| compound | symmetry | system | experiment | theory | result |
|---|---|---|---|---|---|
| La2RuPd | Amm2 | - | - | r2SCAN | lattice parameter along the a axis 4.574 angstrom; unit cell dimension b 4.152 angstrom; ρ 8.248 g/cm³ |
| Co2NbZr2 | Immm | - | - | PBEsol | lattice parameter along the a axis 3.781 angstrom; unit cell dimension b 5.294 angstrom; c-axis lattice parameter 8.209 angstrom; ρ 7.948 g/cm³; average distance from each atom to its closest neighbor 2.538 angstrom |
| chalcopyrite AlCuS2 | - | (110) plane strained biaxially by +1.5% | unstrained AlCuS2 (I-42d): density = 3.45 g/cm³; unstrained AlCuS2 (chalcopyrite, I-42d): a = 5.323, c = 10.44 Å (298 K) | HSE06 | lattice parameter along the a axis 5.352 angstrom; c-axis lattice parameter 10.63 angstrom; ρ 3.374 g/cm³; average distance from each atom to its closest neighbor 2.288 angstrom; d_min(Al–first shell) 2.269 angstrom; longest Al–neighbour distance in the first coordination sphere 2.278 angstrom |
| LaAgOSe | P4/nmm | -2% uniaxial strain along [001] | unstrained LaAgOSe (P4/nmm): a = 4.125, c = 9.3 Å | r2SCAN | lattice parameter along the a axis 4.150 angstrom; c-axis lattice parameter 9.232 angstrom; ρ 7.136 g/cm³; average distance from each atom to its closest neighbor 2.576 angstrom; d_min(O–first shell) 2.393 angstrom; longest O–neighbour distance in the first coordination sphere 2.393 angstrom |
| ZnCdMgO3 | P3m1 | uniaxial strain ∥ [1-100]: +0.75% | - | r2SCAN | lattice parameter along the a axis 3.333 angstrom; c-axis lattice parameter 8.336 angstrom; ρ 5.209 g/cm³; average distance from each atom to its closest neighbor 1.997 angstrom; d_min(O–first shell) 1.941 angstrom; longest O–neighbour distance in the first coordination sphere 2.204 angstrom |
| Cs2Y2S3Te | P3m1 | - | - | r2SCAN | lattice parameter along the a axis 4.185 angstrom; c-axis lattice parameter 16.59 angstrom; ρ 4.406 g/cm³; average distance from each atom to its closest neighbor 3.008 angstrom; d_min(Y–first shell) 2.791 angstrom; longest Y–neighbour distance in the first coordination sphere 3.051 angstrom |
| wurtzite CdSe | P63mc | (0001) plane strained biaxially by -0.5% | unstrained CdSe (P63mc): density = 5.74 g/cm³ (300 K); unstrained CdSe (hexagonal, P63mc): a = 4.299, c = 7.01 Å | PBEsol | lattice parameter along the a axis 4.274 angstrom; c-axis lattice parameter 7.044 angstrom; ρ 5.703 g/cm³; average distance from each atom to its closest neighbor 2.624 angstrom; d_min(Cd–first shell) 2.624 angstrom; longest Cd–neighbour distance in the first coordination sphere 2.631 angstrom |
| KC2N2I | C2/m | - | - | PBEsol | lattice parameter along the a axis 7.333 angstrom; unit cell dimension b 4.489 angstrom; c-axis lattice parameter 9.130 angstrom; ρ 2.410 g/cm³; average distance from each atom to its closest neighbor 1.629 angstrom; mean nearest-neighbour (NN) distance of iodine for a coordination number of 2 2.262 angstrom |
| SnSi3 | Cm | (001) plane strained biaxially by +3% | - | HSE06 | lattice parameter along the a axis 13.77 angstrom; unit cell dimension b 4.156 angstrom; c-axis lattice parameter 6.913 angstrom; ρ 3.472 g/cm³; average distance from each atom to its closest neighbor 2.440 angstrom; d_min(Sn–first shell) 2.584 angstrom |
| Mg2B | P-3m1 | - | - | r2SCAN | lattice parameter along the a axis 3.146 angstrom; c-axis lattice parameter 11.07 angstrom; ρ 2.079 g/cm³; average distance from each atom to its closest neighbor 2.466 angstrom |
| Al4CuPdY2 | Amm2 | - | - | r2SCAN | lattice parameter along the a axis 6.827 angstrom; unit cell dimension b 4.240 angstrom; c-axis lattice parameter 10.23 angstrom; ρ 5.108 g/cm³; average distance from each atom to its closest neighbor 2.625 angstrom |
| C2BrNO | P-1 | at 3 GPa | - | HSE06+D3 | lattice parameter along the a axis 3.746 angstrom; unit cell dimension b 6.682 angstrom; c-axis lattice parameter 7.116 angstrom; ρ 2.781 g/cm³; average distance from each atom to its closest neighbor 1.313 angstrom; d_min(O–first shell) 1.192 angstrom |
| W5Ag | Cmmm | -1% biaxial strain in the (001) plane | - | r2SCAN | lattice parameter along the a axis 4.507 angstrom; unit cell dimension b 9.236 angstrom; c-axis lattice parameter 4.612 angstrom; ρ 17.77 g/cm³; average distance from each atom to its closest neighbor 2.700 angstrom; d_min(W–first shell) 2.648 angstrom |
| Ag2Ba2S2Se | C2/m | (001) plane strained biaxially by +1.5% | - | HSE06 | lattice parameter along the a axis 15.30 angstrom; unit cell dimension b 4.522 angstrom; c-axis lattice parameter 6.263 angstrom; ρ 5.059 g/cm³; average distance from each atom to its closest neighbor 2.745 angstrom; d_min(Ba–first shell) 3.118 angstrom |
| BaAuZn2Ga | Imm2 | at 2 GPa | - | r2SCAN | lattice parameter along the a axis 4.626 angstrom; unit cell dimension b 4.670 angstrom; c-axis lattice parameter 10.05 angstrom; ρ 8.181 g/cm³; average distance from each atom to its closest neighbor 2.758 angstrom; mean distance between the gold site and the 4 closest atoms 2.622 angstrom |
| AuAg4 | Immm | - | - | r2SCAN | lattice parameter along the a axis 2.879 angstrom; unit cell dimension b 4.137 angstrom; c-axis lattice parameter 14.54 angstrom; ρ 12.05 g/cm³; average distance from each atom to its closest neighbor 2.879 angstrom |